Computed values

Co1 Mn2 O6, ultrathin sheet by HSE06 (remark: not the ground state) => maximum site-projected spin moment 2.793 Bohr magnetons
orthorhombic O2 Pd1 Rb2 (Cmc2<sub>1</sub>) by WC => CBM effective mass 2.40 m_0
trigonal ordered Ga<sub>0.875</sub>Al<sub>0.125</sub>Te<sub>0.5</sub>Se<sub>0.5</sub> (P3m1), lead incorporated on the gallium sublattice (Pb<sub>Ga</sub>) (site 5 of 7), 1 in 21 by rVV10 => computed energy gap between occupied and unoccupied states 0.000 eV
rhombohedral Ba1 Ga4 Pd2 Pt1 (R-3m) by r2SCAN => cell parameter a 4.301 Å, length of lattice vector c 29.48 Å
stannite Cu2HgGeS4 (I-42m) by PBEsol => cell parameter a 5.461 Å, length of lattice vector c 10.44 Å [lab value: a = 5.487, c = 10.542 Å (diffraction)]
monoclinic La2 O6 Sc1 Ti1(010) surface (P2<sub>1</sub>/c), 5.7 Å film by HSE06 => surface energy γ 1.10 J/m²
orthorhombic Al2 Ru3 Ti1(010) surface (Cmmm), 19.0 Å film by PBEsol => work function Φ 4.76 eV
monoclinic H2 Li1 N1 (C2/c), ultrathin sheet, 3 layers by HSE06+D3 => E<sub>vac</sub> − E<sub>CBM</sub> 1.08 eV
L12 Fe<sub>3</sub>Ge, lithium incorporated on the germanium sublattice (Li<sub>Ge</sub>), 1 in 8 by PBEsol (remark: doubtful) => total magnetic moment per cell 52.29 Bohr magnetons
monoclinic Al2 Mg3 Tl4 (C2/m) by PBEsol => mean density of states in a window of roughly ±0.4 eV centred on E<sub>F</sub> 0.402 states/eV per atom
monoclinic Ag2 Au3 Cu1 In2(010) surface (Cm), 6.0 Å film by PBEsol => average distance from each atom to its closest neighbor 2.666 Å, distance between the top and bottom atomic planes of the slab 6.034 Å, smallest interatomic separation 2.486 Å
ScCu2Al3 (P6/mmm) by PET-OMat-S (machine-learned potential) => Hill shear modulus 67.01 GPa, Young's modulus E in the Hill approximation 163.7 GPa, C<sub>11</sub> 170.7 GPa, C<sub>12</sub> 48.37 GPa, C<sub>13</sub> 58.23 GPa, C<sub>33</sub> 217.7 GPa
monoclinic Ag1 Cl6 Cr1 Tl2 (C2/m), neutral chromium interstitial (Cr<sub>i</sub>), 30-atom cell by PBEsol => total magnetic moment per cell 15 Bohr magnetons, maximum site-projected spin moment 3.335 Bohr magnetons
rhombohedral CoSi (cobalt monosilicide) (R-3m) by HSE12 => magnetic moment per atom 0.48 μB per atom
tetragonal Na1 O8 Zn7 (P-4m2), far pair by HSE06 => computed widest band gap in the vicinity of the Fermi level 2.720 eV, computed energy gap between occupied and unoccupied states 0.000 eV
monoclinic Ba1 Ir4 La8 (C2/m) by MACE-MPA-0 (machine-learned potential) => ΔE<sub>f</sub> -0.58 eV/atom